DFT results

harmonic transition-state theory on RPBE//rev-vdW-DF2 run on reaction RuCp2* + O* → Ru(Cp)* + cyclo[CH(O)CHCHCHCH]* on Ru(0001) precovered with 5.0 O per nm², 1.59 nm² of surface per periodic cell (remark: a lower path, on which other bonds change too, may exist; the barrier may be too low, as DFT didn't follow the whole path; only an estimate, as no saddle converged; may be too fast, as any rise to the separated fragments isn't counted) finished: log10 of the forward rate constant in s⁻¹ (200 °C, per site at unit coverages) = -10.3, log10 of the forward rate constant in s⁻¹ (300 °C, per site at unit coverages) = -6.2, log10 of the forward rate constant in s⁻¹ (400 °C, per site at unit coverages) = -3.3
RPBE on rescaled rev-vdW-DF2 geometries run on diffusion of subsurface N toward the Ir(111) surface, most weakly bound atom of a 5.2 atoms/nm² N adlayer (3 per cell), the rest remaining adsorbed, from its most stable site at a depth of 2.15–4.3 Å to its most stable subsurface site within 2.15 Å of the surface (remark: not checked against measurements) finished: overall barrier (without zero-point energy) = 1.97 eV
DFT (r2SCAN) run on Al3Pd2La (space group P6/mmm, no. 191) finished: lattice constant a = 5.503 Å, lattice constant c = 4.253 Å; vs measured: a = 5.508, c = 4.227 Å (diffraction)
transition-state theory on HSE06-D3(BJ)//r2SCAN+rVV10 run on amorphous HfO2 with 6.7 OH/nm², reaction [C2H5S]* + HfCp(NMe2)3 → NMe2* + [C2H5S]Hf(C5H5)(NMe2)2 (HfCp(NMe2)3 = (cyclopentadienyl)tris(dimethylamido)hafnium) at a full inhibitor layer of ethanethiol (bound by EtSH + OH* → C2H5S* + H2O; 3.3 per nm²), A = 1.19 nm², P = 10 Pa (remark: not checked against measurements; an unconfirmed saddle; one patch of a glass that a learned potential made; with estimated vibrations) finished: log10 of the rate constant of the reaction from the adsorbed state in s⁻¹ (250 °C) = -2.3
scalar-relativistic r2SCAN run on pair of neutral N and O atoms in vacuum, state: lowest found, energy reference: free atoms (remark: not checked against measurements) finished: interaction energy (0.05 Å apart) = 11573.7 eV, interaction energy (0.07 Å apart) = 7406.7 eV, interaction energy (0.1 Å apart) = 4436.8 eV, interaction energy (0.125 Å apart) = 3121.5 eV, interaction energy (0.15 Å apart) = 2289.1 eV, interaction energy (0.2 Å apart) = 1344.5 eV
r2SCAN+rVV10 run on α-In2Se3-structured Ga2Se3 single layer, at +2% biaxial strain, in a form that is polar, but stacked as AbBaC, on the polar form's lattice (remark: not checked against measurements) finished: energy relative to the polar form = 5.04 meV per 5-atom cell
a collision-limit estimate on PBE0-D3(BJ) run on gas-phase reaction COF2 → COF + F (remark: not checked against measurements) finished: log10 of an upper bound on the high-pressure rate constant in s⁻¹ (200 °C) = -37.7, log10 of an upper bound on the high-pressure rate constant in s⁻¹ (300 °C) = -28.0, log10 of an upper bound on the high-pressure rate constant in s⁻¹ (400 °C) = -21.2
r2SCAN with HSE06 band edges run on HfZrO4 (space group Cmmm), N on O's site, on the 4g site with 1 Hf + 2 Zr neighbours at a mean 2.10 Å (remark: this method missed its lab check on levels) finished: zero phonon line (electron capture at charge 0) = 3.50 eV, relaxation energy (electron capture at charge 0) = 1.14 eV, mean phonon energy (electron capture at charge 0) = 55 meV, lower bound on the Huang Rhys factor (electron capture at charge 0) = 20.8, classical barrier to nonradiative capture (electron capture at charge 0) = 1.23 eV, emission width at 300 K (electron capture at charge 0) = 0.66 eV
rev-vdW-DF2 run on adsorbed HCl on Mo(110) with preadsorbed Cl at 8.0 atoms/nm², 1.12 nm² of surface per periodic cell (remark: this method missed its lab check on clean surfaces) finished: adsorption energy (negative if bound) = -0.19 eV
DFT (r2SCAN) run on AlN, N–Hf complex (N_i–Hf_Al), charge -2, Cs symmetry, local vibrational mode: the 2nd highest of 3, mostly of atoms other than the defect's N finished: harmonic wavenumber = 1041 cm-1, harmonic wavenumber (72-site cell, one k-point) = 1030 cm-1, harmonic wavenumber (¹⁵N in place of ¹⁴N at the defect's N) = 1038 cm-1, harmonic wavenumber (¹⁵N in place of ¹⁴N at an N 2.31 Å from the defect's N) = 1014 cm-1
r2SCAN+rVV10//PBE0-D3(BJ) run on gas-phase reaction Al(iPr-amd)(CH3)2 → Al(CH3CH(CH3)NC(CH3)NCHCH3)(CH3)2 + CH3, iPr-amd: N,N'-diisopropylacetamidinate (remark: not checked against measurements) finished: reaction enthalpy at 298 K = 284.0 kJ/mol
hybrid DFT (HSE06) run on wurtzite Al0.75Sc0.25N with Zn on 4.17% of the cation sites and Si on 4.17% of the cation sites, stress-free, one quasi-random Al32Sc12Si2Zn2N48 cell, single domain (remark: not checked against measurements) finished: elastic constant C11 = 329 GPa, elastic constant C12 = 146 GPa, elastic constant C13 = 128 GPa, elastic constant C33 = 249 GPa, elastic constant C44 = 104 GPa
HSE06 on r2SCAN geometries run on amorphous multicomponent oxide with In, Ga and Zn cations in a mole ratio of 3:1:2, In atom (neighbours O at 2.19, 2.24, 2.24, 2.33 and 2.64 Å; H at 2.37 Å; nearest metal Ga at 2.86 Å; 2.2 Å from the defect) with the most spin in its sphere at an O vacancy holding one H (charge 0; as H on metal; the missing O was bonded to 2 In, 1 Ga and 1 Zn; nearest metals Zn at 1.9 Å, Ga at 2.0 Å, In at 2.1 Å, In at 2.2 Å and Ga at 3.7 Å) (remark: a learned potential made the glass; it may ionize in a larger cell; this form is never the stable one in HSE06) finished: net s spin on the atom (in its PAW sphere) = 0.237 electrons, net p spin on the atom (in its PAW sphere) = 0.068 electrons, net d spin on the atom (in its PAW sphere) = 0.004 electrons
PBEsol ΔSCF on HSE06 geometries run on Si3N4/Si(111) interface, Si atom (bonded to 4 N at 1.67 to 1.86 Å; 1.7 Å from the defect's centre; 1.5 Å into the amorphous Si3N4 from the interface) at an N dangling bond (backed by two Si) (charge 0; spin moment 1 μB; 0.8 Å into the amorphous Si3N4 from the interface) in a stack (remark: atoms' shifts narrowly missed their lab check; one small model of the interface; the mean of any spin-split line; not converged with the cell's size; includes a move of the unpaired electrons, which photoemission may not show; the frozen core made Si's shifts 12% too large in test molecules; includes this model's interface dipole) finished: core-level Si 2p binding-energy shift (relative to the mean line inside the Si without the defect) = 1.77 eV
optB88-vdW//rev-vdW-DF2 run on CH2CCH* → CH2* + CHC* on Si-terminated NiSi2(111) (remark: not checked against measurements) finished: reaction energy (each species adsorbed separately) = 1.07 eV
r2SCAN+rVV10 run on C2H6 on α-cristobalite SiO2 (101) with 4.9 CH3 groups bonded to Si per square nanometre, 0.61 intact molecules per nm² finished: net Bader charge on the adsorbate = 0.00 e, vacuum level shift on adsorption = 0.01 eV
DFT (LDA) run on wurtzite GaN with Ca on 25% of the cation sites and Hf on 25% of the cation sites, stress-free, one quasi-random Ga24Ca12Hf12N48 cell, single domain (remark: the same calculation in r2SCAN+rVV10 missed its lab check) finished: piezoelectric constant d33 = 32.1 pm/V, piezoelectric constant d31 = -12.3 pm/V, piezoelectric constant d15 = -4.4 pm/V, piezoelectric constant d33,f of a clamped film (along c) = 13.57 pm/V
r2SCAN+rVV10//rev-vdW-DF2 run on surface-bound PH2 on silicon-terminated tetragonal MoSi2(112) (remark: the same calculation in rev-vdW-DF2 missed its lab check) finished: formation energy (against PH3(g) and H2(g)) = -0.99 eV
HSE06 on r2SCAN geometries (VASP) run on BAs (space group F-43m, no. 216), S solute atom at an As lattice site, coherent TB on (111),, rotation-type twin, net charge +1, vs. the equivalent bulk site on whichever side of the polar fault is lower in energy (remark: not checked against measurements; uncertain by about 0.005 eV from the potential step across the fault) finished: site energy (1.1 Å from the fault's middle towards the cation face, in hexagonal stacking) = 0.054 eV, site energy (1.7 Å from the fault's middle towards the anion face, in cubic stacking) = 0.005 eV, site energy (4.5 Å from the fault's middle towards the anion face, in cubic stacking) = -0.002 eV
r2SCAN on HSE06 geometries run on hexagonal La2O3, vacancy–N complex (V_La–N_O), charge +1, spin 1/2, on the O site with 4 La at a mean 2.39 Å, about C1 symmetry, nucleus: La with 7 O at 2.36 to 2.67 Å, 3.93 Å from the atom with the most spin (remark: the isotropic part lacks core polarization) finished: isotropic ¹³⁹La hyperfine coupling a = 8.01 MHz, axial ¹³⁹La hyperfine coupling b (A∥ = a + 2b) = 1.83 MHz
a mean-field microkinetic model on rev-vdW-DF2 (worse than guessing on published processes) run on three-step thermal Rh ALD on Rh(111) (Rh(Me-amd)(CO)2 → O2 → H2), doses: 10 Pa for 2 s then 100 Pa for 10 s then 100 Pa for 10 s, with 5 s purges, Me-amd: N,N'-dimethylacetamidinate (remark: this model missed its lab check; depends on steps whose barriers are unknown; the model has no sink for the precursor's carbon, so any that stays limits growth; unlimited, CVD-like growth from an endless supply of gas, with solid C favoured) finished: net Rh growth per cycle (300 °C) = 3.4 atoms/nm², net Rh growth per cycle (400 °C) = 28 atoms/nm²
optB88-vdW//rev-vdW-DF2 run on tungsten complex W(cyclo-CCHCHCHCHCH)(C6H6) adsorbed on the (110) face of W (remark: the same calculation in rev-vdW-DF2 missed its lab check) finished: formation energy (against W(s), CH4(g) and H2(g)) = 9.62 eV
ωB97M-V/SMD//B3LYP-D4 run on Si–C bond cleavage in the SiC or SiCO cluster model Si(OH)F2-CH2SiH3 by HF in aqueous solution, associative attack at 1 molar etchant, with 3 more water molecules included explicitly (remark: this method missed its lab check) finished: Gibbs energy barrier at 25 °C (largest rise from the reactants or any minimum reached first) = 146.4 kJ/mol, log10 of the Eyring rate per bond in s⁻¹ (25 °C, 1 mol/L of etchant) = -12.9, log10 of the second-order Eyring rate constant per bond in L mol⁻¹ s⁻¹ (25 °C, dilute limit) = -12.9
r2SCAN+rVV10 run on La,Ga-codoped polar orthorhombic (Pca2_1) Hf0.5Zr0.5O2 with La on 6.25% and Ga on 6.25% of the cation sites and compensating vacancies on 3.12% of the O sites, all stresses relaxed to zero, one SQS model Hf14Zr14La2Ga2O62, homogeneous (not domain-wall) switching with polar and spacer layers swapped finished: mean travel of the anions relative to the cations = 0.484 Å, effective charge of an anion over its travel = -1.96 e
binary-encounter-Bethe (BEB) theory on Hartree-Fock orbitals with an ωB97M-V threshold run on gaseous C6H6, name: benzene (remark: not checked against measurements) finished: total electron-impact ionization cross section at 70 eV = 12.7 Å², total electron-impact ionization cross section at 100 eV = 12.3 Å², total electron-impact ionization cross section at 200 eV = 9.78 Å², total electron-impact ionization cross section at 500 eV = 5.72 Å², total electron-impact ionization cross section at 1000 eV = 3.47 Å²
DFT (LDA) run on HfO2, polar orthorhombic Pca21 structure, O sublattice 1.56% vacant with no charge compensation, in its most stable orientation for a coherent match to the (001) plane of the polar polymorph under -2% biaxial strain, Hf32O63 supercell (remark: not checked against measurements) finished: shortest edge of the pseudocubic cell = 4.877 Å, middle edge of the pseudocubic cell = 5.078 Å, longest edge of the pseudocubic cell = 5.195 Å
harmonic transition-state theory on rev-vdW-DF2 run on reaction COH* → OH* + C* on N-terminated ε-TaN(10-11) (remark: this method missed its lab check on barriers) finished: log10 of the forward rate constant in s⁻¹ (200 °C) = 5.6, log10 of the forward rate constant in s⁻¹ (300 °C) = 6.9, log10 of the forward rate constant in s⁻¹ (400 °C) = 7.8, log10 of the backward rate constant in s⁻¹ (300 °C, per site at unit coverages) = -4.5
ωB97X-D3(BJ) run on gaseous SiF2(SMe)⁻, singlet, anion of: difluoro(methanethiolato)silicon finished: Hirshfeld charge on the Si atom = -0.06 e, Hirshfeld charge on each F atom = -0.29 e, Hirshfeld charge on the methanethiolato ligand = -0.37 e
rev-vdW-DF2 run on gaseous Ru(tmeda)(acac)2, from the crystal with space group P-1, 2 formula units per primitive cell finished: dipole moment = 4.07 D, mean Ru-O bond length = 2.028 Å, mean Ru-N bond length = 2.161 Å
rev-vdW-DF2//r2SCAN+rVV10 run on Si(110), with one H on each top Si atom, etch step (*Si)(*SiH)2SiF + H2O(g) → (*Si)(*SiH)SiF(OH) + *SiH2 (H2O breaking the Si-Si chain bond), 1.25 nm² cell (remark: not checked against measurements) finished: adsorption energy before reaction (negative if bound) = -0.21 eV, reaction energy (from the separated reactants to the product) = 0.07 eV
HSE06 on r2SCAN geometries run on amorphous In-Ga-Zn oxide (In:Ga:Zn = 5:1:6), O atom (bonded to 2 In and 2 Zn; 3.60 Å from the defect) at an O vacancy (charge 0; the missing O was bonded to 3 In; nearest metals In at 1.3 Å, In at 2.2 Å, In at 3.0 Å, Zn at 3.3 Å and In at 3.3 Å) (remark: such values missed their lab check; a learned potential made the glass; includes a lasting rearrangement of the glass) finished: quadrupole coupling C_Q of ¹⁷O = -1.21 MHz
DFT (r2SCAN) run on O-segregated Cu(111)/Ru(0001) coincidence interface, 1 solute per 0.72 nm², 13:12 surface unit cell match, twist angle 16.1°, Ru strain -2.7% and -2.7% (remark: not checked against measurements; an idealized interface, with no sites tried inside the Ru) finished: segregation energy from an interstitial site in bulk Cu (negative if bound) (most stable site) = -0.81 eV